DFT results

## Li₂ZnSi (P6₃/mmc)
r2SCAN+rVV10 results
V/N: 15.5 Å³ per atom
experiment: Li2ZnSi (P-3m1): volume 16.06 Å³/atom (diffraction)

## Mg₆COF₆ (Fm3̄m)
r2SCAN results
enthalpy of formation: -2.72 eV per atom

## Ge2TeO6 (P-31m)
HSE06 results
enthalpy of formation: -1.32 eV per atom

## CuTe2Br (P21/c)
HSE06+D3 results
total magnetic moment per atom: 0.00 Bohr magnetons per atom

## Na₃HoCl₆ (R3)
r2SCAN results
low-frequency dielectric constant: 5.9

## Ti₃HgC (Pm3̄m)
isotropic Eliashberg theory in PBEsol results
isotropic Eliashberg Tc: 0.0 K

## ReO2I2 (I4/mmm)
r2SCAN+rVV10 results
magnitude of the spin polarisation of the Fermi-level density of states: 16 %
energy by which FM order is favored over the best competing order: 5 meV per magnetic atom

## RaAuH₂ (I4/mcm)
r2SCAN results
density ρ: 9.27 g/cm³
formation energy ΔEcp relative to the most competing phases: 63 meV atom⁻¹
cohesive energy Ec: 2.81 eV per atom
DOS at the Fermi level: 0.30 per eV per atom

## BaCuGeF (P4/nmm), wavelength: 633, thickness: 10
PBEsol results
minimum plasma energy over polarizations: 0.28 eV
width of the transparency window above the lowest plasmon: 0.00 eV
reflectance at 633 nm: 40 %
−Re(ε)/Im(ε) at a wavelength of 633 nm: 0.00
CIELAB L*: 66
CIELAB a*: 9

## Ba₃CaPt₂ (R3m)
r2SCAN results
enthalpy of formation: -0.70 eV per atom

## SrPd₂Zn₂ (I4/mmm), compare: mixture
RPBE results
volume calculated with the RPBE functional: 21.38 Å³ per atom
formation energy computed using the RPBE functional: -0.543 eV per atom

## NaPaO₃ (R3̄)
r2SCAN results
calculated energy band gap: 3.67 eV

## Cs₂MgZnCl₆ (Fm3̄m)
HSE06 results
total magnetic moment per atom: 0.00 Bohr magnetons per atom

## MgBe2P2 (P-3m1)
LAK results
density ρ: 2.43 g/cm³

## V₂WOs₂Si (Cmmm)
r2SCAN results
V/N: 13.5 Å³ per atom

## Sc₂PdPt (P4/mmm)
r2SCAN results
V/N: 17.8 Å³ per atom